{"compound": "Ga1 Sc1 Zn2", "space_group": "P3, no. 143", "system": "non-spin-polarized", "method": "r2SCAN", "formation energy [eV/atom]": -0.43}
{"compound": "Be1 F2", "space_group": "I41/a, no. 88", "method": "r2SCAN0", "theoretical least direct gap [eV]": 11.69, "density [g/cm³]": 1.56, "energy above competing phases [meV/atom]": 14, "measured": "Be1 F2 (amorphous, glass): density 1.99 g/cm³"}
{"compound": "Cs4BaI6", "space_group": "R-3c", "method": "diffusion Monte Carlo on cohesion (with LDA's fixed nodes)", "cohesive energy by diffusion Monte Carlo [eV per atom]": 3.10}
{"compound": "Ag1 O2 Ti1", "space_group": "Pmmn, no. 59", "method": "r2SCAN+U", "density [g/cm³]": 5.96, "energy above competing phases [meV/atom]": 72, "states at Fermi level [per eV per atom]": 0.11}
{"compound": "C2 Cr1 Y2(011)", "space_group": "Pnma, no. 62", "method": "r2SCAN", "work function [eV]": 2.31}
{"compound": "Ag2 S1 Sn1 Te2", "space_group": "Cmc21, no. 36", "method": "r2SCAN+rVV10", "theoretical band gap [eV]": 0.15}
{"compound": "rhombohedral double perovskite Sr2CrOsO6", "method": "r2SCAN", "density [g/cm³]": 7.18, "energy above competing phases [meV/atom]": -80, "cohesive energy [eV/atom]": 5.63}
{"compound": "In2 Se3", "space_group": "P21/m, no. 11", "system": "non-spin-polarized", "method": "r2SCAN+rVV10", "volume [Å³/atom]": 28.0, "measured": "In2 Se3 (R-3m): volume 27.85 Å³/atom (diffraction)"}
{"compound": "Bi3 Ir4 O14 Zr1(21-31)", "space_group": "R-3m, no. 166", "method": "PBEsol", "surface energy [J/m2]": 1.25}
{"compound": "Bi2 O7 Zr2", "space_group": "Fd-3m, no. 227", "method": "r2SCAN", "density [g/cm³]": 7.67, "energy above competing phases [meV/atom]": 75, "cohesive energy [eV/atom]": 5.81}
{"compound": "Mn1 O6 Sn1 V1", "space_group": "Pca21, no. 29", "method": "r2SCAN+U+rVV10", "density [g/cm³]": 5.65, "energy above competing phases [meV/atom]": 32}
{"compound": "La2 Ni1 S6 Sn1", "space_group": "P21/c, no. 14", "method": "r2SCAN+rVV10", "formation energy [eV/atom]": -1.49}
{"compound": "Cu2MoO5", "space_group": "P-1", "method": "r2SCAN+U", "remark": "the magnetic order is undecided", "net magnetic moment [μB/atom]": 0.25}
{"compound": "BiS2", "space_group": "C2/m", "method": "a learned potential, on a structure that the potential relaxed and DFT didn't", "volume by a learned potential, on a structure that it relaxed and DFT didn't [Å³ per atom]": 26.11, "formation energy by a learned potential, on a structure that it relaxed and DFT didn't [eV per atom]": -0.205, "energy above rivals by a learned potential, on a structure that it relaxed and DFT didn't [meV per atom]": 53}
{"compound": "Rh1 Sb1 Y1", "space_group": "P63mc, no. 186", "method": "r2SCAN", "volume [Å³/atom]": 21.6}
{"compound": "La1 N5 Sr3 W1", "space_group": "P21/c, no. 14", "method": "r2SCAN", "density [g/cm³]": 5.97, "energy above competing phases [meV/atom]": 39, "cohesive energy [eV/atom]": 5.34}